According to r²SCAN0, CsNO3 in P31 has a mean atomic volume of 17 Å^3/atom. In the lab, it shows a volume of 17.70 Å³/atom (diffraction).
According to revPBE, TiFe in Pm-3m has a mean atomic volume of 13 Å^3/atom. When it is measured, the volume is 13.18 Å³/atom (diffraction).